Simulation summary

Task: estimate the HSE06 result for Pb₂STe (R3̄m) (R3m configuration, 50% heteroatomic pairs).
Answer: cell volume per atom 30.3 Å³/atom

Task: estimate the CHGNet 0.3.0+D3(BJ) (machine-learned potential) result for tetragonal urea (CH₄N₂O) (2 GPa).
Answer: cell volume per atom 8.1 Å³/atom
As measured, CH4N2O (P-421m) at ambient pressure has a volume of 9.44 Å³/atom (diffraction).

Q: What does HSE03 give for PdCu₂In₂ (R3̄m)?
A: The cell volume per atom is 16.5 Å³/atom.

Task: estimate the SevenNet-l3i5 (machine-learned potential) result for CaSbO₃ (C2/m).
Answer: cell volume per atom 13.9 Å³/atom

Q: What does r2SCAN give for SrZrO3 (Pnma)?
A: The cell volume per atom is 13.9 Å³/atom.
In experiments on it, the volume is 13.79 Å³/atom (diffraction).

Task: estimate the r2SCAN result for Ca3Ga2O6 (I4/mmm) (-1% uniaxial strain along [100]).
Answer: cell volume per atom 12.3 Å³/atom

Q: What does PBEsol give for Sr₂Ag₂ZrSe₄S (Cm)?
A: The cell volume per atom is 24.0 Å³/atom.

Q: What does PET-MAD-S 1.6+D3(BJ) (machine-learned potential) give for C₄H₁₅B₁₁Br₆Pb (P1̄)?
A: The cell volume per atom is 13.8 Å³/atom.